Within DFT-PBE, a 2D sheet of GeInSbTe$_4$ (on the lattice of GeBiSbTe4) (remark: doubtful) is found to have an electron affinity of 4.86 eV. Within PET-OMat-S (machine-learned potential), Fe3PtNi (P4mm) is found to have a volume of 12.5 Å³ per atom. Within TPSS, LiHNb$_2$O$_6$ (R3, no. 146) (remark: doubtful: the k-points may have missed a band edge, or a crossing of bands) is found to have an electron band mass of 1.70 m0. VSeS (P$\bar{6}$m2, no. 187) was studied in HSE03, where its maximum local spin moment equals 1.089 μ_B. Mg$_4$As$_2$O$_9$ (P$\bar{3}$c1, no. 165) (-3.6% biaxial strain in the (0001) plane) was studied in PET-OMAD-S (machine-learned potential), where its energy relative to the unstrained structure equals 31.31 meV atom⁻¹ and its average of the two in-plane principal stresses (tension taken as positive) equals -14.58 GPa. Lu$_2$TaNbO$_8$ (P2, no. 3) (-1.2% biaxial strain in the (010) plane) was studied in MACE-MPA-0 (machine-learned potential), where its energy relative to the unstrained structure equals 3.418 meV atom⁻¹ and its average of the two in-plane principal stresses (tension taken as positive) equals -3.713 GPa. Within Stillinger-Weber (force field), Cd2HgZnS4 (P3m1) (P3m1 order with 10% unlike pairs) is found to have an energy per atom referenced to the P3m1-ordered phase with 40% unlike pairs of -0.586 meV atom⁻¹. Within revTPSS, NaCl-type InTe (at 1 GPa) is found to have a volume of 29.0 Å³ per atom. When InTe (Fm-3m) at ambient pressure is measured, the volume is 29.22 Å³/atom (diffraction). Within DFT-PBEsol, ZrTi$_3$Si$_3$Ge (Pm, no. 6) is found to have an electronic density of states near the Fermi level (within about 0.2 eV) of 0.364 states/eV per atom. CuPt-ordered In$_{0.5}$Ga$_{0.5}$P (R3m, no. 160) was studied in HSEsol, where its calculated band gap equals 1.50 eV. In experiments on it, the band gap is 1.8 eV (CuPt-ordered, 298 K, approximate, spontaneously ordered sample). Within DFT-r2SCAN, a 2D sheet of Sn$_2$Ge$_2$P$_2$IBr (-1.5% biaxial strain in its plane) (remark: doubtful) is found to have an IP of 5.20 eV. A sheet of Hf2TiSnS8 (+1.6% biaxial strain in its plane) was studied in DFT-PBE, where its electron affinity equals 5.80 eV. Al$_3$As$_2$Sb (I$\bar{4}$m2, no. 119) (+0.75% uniaxial strain along [001]) was studied in MACE-MPA-0 (machine-learned potential), where its energy relative to the unstrained structure equals 0.215 meV atom⁻¹ and its uniaxial stress σ (positive in tension) equals 0.371 GPa. Ba$_2$Ni$_5$Ge$_4$ (C2/m, no. 12) (-1.6% biaxial strain in the (010) plane) was studied in DFT-PBEsol, where its volume equals 18.1 Å³ per atom. Within DFT (LDA), HfS$_3$ (P2$_1$/m, no. 11) (+1.5% biaxial strain in the (001) plane) is found to have a volume of 19.5 Å³ per atom. TiPtSi$_2$ (Pmn2$_1$, no. 31) was studied in AM05, where its electronic density of states near the Fermi level (within about 0.2 eV) equals 0.352 states/eV per atom. LiAlO$_2$ (P3m1, no. 156) was studied in rigid-ion Morse (force field), where its volume equals 9.7 Å³ per atom. In the lab, LiAlO2 (P41212) shows a volume of 10.43 Å³/atom (345 K, diffraction). Within DFT-PBE, rocksalt LaN (Fm$\bar{3}$m, no. 225) is found to have a longitudinal wave velocity of the polycrystalline aggregate of 5.573 km s⁻¹, a S-wave velocity of the polycrystalline material of 3.138 km s⁻¹ and a Debye temperature (elastic) of 391.7 K. When LaN (Fm-3m) is measured, the Debye temperature is 300 K (B1, calorimetric, computed per mole of metal atoms, not per mole of all atoms, low-temperature specific heat). Within optB88-vdW, SnPtS$_4$ (P$\bar{3}$m1, no. 164) is found to have a bulk modulus of 44 GPa. ScVH$_2$ (Pmmm, no. 47) was studied in PET-OMat-S (machine-learned potential), where its lowest zone-center optical phonon frequency (negative if imaginary) equals 166.2 1/cm. Within DFT-r2SCAN, CoPt$_3$Si$_4$ (Pm, no. 6) (+1.5% biaxial strain in the (001) plane) is found to have a volume of 14.4 Å³ per atom. Within DFT-PBEsol, AuNiPdSn (P3m1) (-2% biaxial strain in the (11-20) plane) (remark: doubtful: the k-mesh, or the interpolation on it, may be too coarse) is found to have an electronic density of states near the Fermi level (within about 0.2 eV) of 0.496 states/eV per atom. Within DFT-PBEsol, Pb$_3$Si$_3$N$_8$ (R3, no. 146) is found to have a volume of 12.8 Å³ per atom. Within PET-OMat-S (machine-learned potential), zincblende CoN is found to have a VRH shear modulus G of 32.68 GPa, a VRH Young's modulus of 93.78 GPa, a C$_{11}$ of 277.3 GPa, a C$_{12}$ of 222.1 GPa, a C$_{44}$ of 36.56 GPa and a Hill-averaged Poisson ratio of 0.435.